DFT results

Calculations on Hf<sub>2</sub>CoP in P2<sub>1</sub>/m with GGA-PBE yield an atomic volume of 16 A^3/atom. With PET-OMat-S (machine-learned potential), we obtain for AgPb in P4/mmm ((1+1) SL) (remark: doubtful) an atomic volume of 25 A^3/atom. Calculations on 2H-ZnSe with PET-OMat-S (machine-learned potential) yield an atomic volume of 24 A^3/atom. In the lab, it shows a volume of 22.39 Å³/atom (diffraction). Calculations on ordered Al<sub>0.5</sub>In<sub>0.25</sub>Ga<sub>0.25</sub>P<sub>0.5</sub>As<sub>0.5</sub> in R3m ((2+2) SL) with SevenNet-l3i5 (machine-learned potential) yield an atomic volume of 24 A^3/atom. With GGA-PBE, we obtain for AgLi<sub>2</sub>Sb in Fm-3m (remark: doubtful: the cell's symmetry or starting geometry may have kept it from a lower structure) an atomic volume of 18 A^3/atom. Experimentally, AgLi2Sb (F-43m) has a volume of 17.83 Å³/atom (diffraction). Calculations on LaYO<sub>3</sub> in P-3m1 ((2+2) SL) with r²SCAN yield an atomic volume of 15 A^3/atom. Calculations on WVN<sub>2</sub> in Pmma with PET-OMat-S (machine-learned potential) yield an atomic volume of 10 A^3/atom. Calculations on CuAu-ordered Ga2SbAs in P-4m2 (1 + 1 superlattice) with GGA-PBEsol yield an atomic volume of 26 A^3/atom. With GGA-PBE, we obtain for LaPtGe in I41md an atomic volume of 23 A^3/atom. With GGA-PBE, we obtain for Pd<sub>3</sub>CoSe<sub>2</sub>Te<sub>2</sub> in P3m1 an atomic volume of 19 A^3/atom. Calculations on TaNb2N3 in Cm with MACE-MPA-0 (machine-learned potential) yield an atomic volume of 11 A^3/atom. Calculations on NaAgO in Pmmm ((1+1) SL) with GGA-PBEsol yield an atomic volume of 15 A^3/atom. As measured, NaAgO (I-4m2) has a volume of 17.37 Å³/atom (diffraction). Calculations on ordered In<sub>0.5</sub>Al<sub>0.5</sub>Sb in P3m1 with GGA-PBEsol yield an atomic volume of 32 A^3/atom. With EAM (force field), we obtain for FeCo<sub>2</sub> in P-6m2 an atomic volume of 11 A^3/atom. Calculations on Sn2Pb2Se2TeS in P4/mmm (1 + 1 superlattice) with r²SCAN yield an atomic volume of 29 A^3/atom. With MACE-MPA-0 (machine-learned potential), we obtain for ordered In<sub>0.5</sub>Ga<sub>0.5</sub>P<sub>0.5</sub>As<sub>0.5</sub> in Pm an atomic volume of 25 A^3/atom. Calculations on ordered PbS<sub>0.5</sub>Se<sub>0.25</sub>Te<sub>0.25</sub> in Pm with GGA-PBEsol yield an atomic volume of 29 A^3/atom. Calculations on Zr3Nb3Hg2 in R32 (1 + 1 superlattice) with LDA yield an atomic volume of 19 A^3/atom. Calculations on LiBiS2 in P4/mmm with vdW-DF-C09 yield an atomic volume of 22 A^3/atom. Calculations on PbCdSeS in R3m with PET-OMAD-S (machine-learned potential) yield an atomic volume of 24 A^3/atom. Calculations on AlVO<sub>4</sub> in P6<sub>3</sub>mc with optB88-vdW yield an atomic volume of 22 A^3/atom. Calculations on EuIn<sub>2</sub>Si<sub>2</sub> in P4mm with GGA-PBEsol yield an atomic volume of 27 A^3/atom. With PET-OMat-S (machine-learned potential), we obtain for Sn2Ge2SeSTe2 in P4mm (1 + 1 superlattice) an atomic volume of 28 A^3/atom. With GGA-PBEsol, we obtain for ordered In<sub>0.5</sub>Ga<sub>0.5</sub>Sb in P3m1 ((3+3) SL) an atomic volume of 31 A^3/atom. Calculations on GeO2 in I41/amd with PET-MAD-S 1.6 (machine-learned potential) yield an atomic volume of 10 A^3/atom. Measurements on GeO2 (P42/mnm) find a volume of 9.26 Å³/atom (diffraction). Calculations on Heusler Co<sub>2</sub>MnTi in Fm-3m with PET-OMat-S (machine-learned potential) yield an atomic volume of 12 A^3/atom. With GGA-PBE, we obtain for AlInMnNi in P4mm ((3+3) SL) an atomic volume of 15 A^3/atom. Calculations on otavite (CdCO<sub>3</sub>) in R-3c with GGA-PBEsol yield an atomic volume of 11 A^3/atom. Experimentally, it has a volume of 11.39 Å³/atom (diffraction). With PET-OMat-S (machine-learned potential), we obtain for ordered CdTe<sub>0.5</sub>Se<sub>0.5</sub> in C2/m an atomic volume of 27 A^3/atom. Calculations on Cd4BiAsCl2 in No. 156 ((2+2) SL) with PET-MAD-S 1.6 (machine-learned potential) yield an atomic volume of 32 A^3/atom. With PET-OMat-S+D3(BJ) (machine-learned potential), we obtain for ordered Hf<sub>0.5</sub>Zr<sub>0.5</sub>S<sub>2</sub> in P-3m1 ((1+1) SL) an atomic volume of 22 A^3/atom. Calculations on RbAu<sub>3</sub>PBr in P3m1 with GGA-PBE yield an atomic volume of 33 A^3/atom.